Q: What does MS-B86bl give for the Au_Ca⁰ defect in Ca-Pd-Au-Ga compound Ca₂Pd₃AuGa₄ (P4̄m2) (30 atoms/cell)?
A: The density of states within about 0.4 eV of the Fermi level is 0.460 states/eV per atom.

Task: estimate the HISS result for a two-dimensional structure of I6 Lu1 Sb1 (C2) (2-layer slab).
Answer: ionization potential 6.89 eV

Q: What does PBEsol give for the (101̄0) surface of scandium indium nitride (Sc₂InN) (P6₃/mmc) (thickness t = 11.2 Å)?
A: The surface energy is 1.77 J/m2.

Q: What does r2SCAN give for ordered HgS₀.₅Se₀.₅(110) surface (I4̄2d) (thickness t = 10.6 Å)?
A: The surface energy is 0.22 J/m2.

Task: estimate the r2SCAN+rVV10 result for lanthanum gold oxide (LaAuO₃) (P2₁/m).
Answer: volume 15.5 Å³/atom
In the lab, LaAuO3 (Pbcm) shows a volume of 15.02 Å³/atom (diffraction).

Q: What does r2SCAN give for ordered NbAs₀.₃₇₅P₀.₆₂₅ (Amm2)?
A: The calculated gap between filled and empty levels is 0.000 eV.

Task: estimate the r2SCAN result for Ge2 N8 Si3 Sn1 (Imm2).
Answer: lattice constant a 5.730 Å, lattice constant b 5.773 Å and lattice constant c 8.137 Å

Task: estimate the r2SCAN result for the (112̄0) surface of Mg-Rh-Pd-Au compound Mg₄RhPd₂Au (R3̄m) (thickness t = 6.7 Å).
Answer: mean distance to the nearest neighbour 2.660 Å, distance between the film's outermost nuclei 4.791 Å and shortest distance between two atoms 2.602 Å

Q: What does PBEsol give for the Ni_Au defect in rubidium potassium gold antimonide (RbKAuSb) (Amm2) (site fraction 1/8)?
A: The net spin moment of the cell is 1 μB and the largest spin moment on one atom is 0.611 μB.

Task: estimate the PBEsol result for zinc metavanadate(110) surface (Amm2) (thickness t = 7.4 Å).
Answer: surface energy 0.31 J/m2

Q: What does PET-OMat-S (machine-learned potential) give for Cd2 Hg1 Se2 Te1 (Cm)?
A: The volume is 32.3 Å³/atom.

Q: What does r2SCAN give for the Vac_C⁰ defect (site 4 of 8) in C8 Si7 Ti1 (Cm) (32-atom supercell, referenced to the pure elements)?
A: The formation energy is 4.42 eV.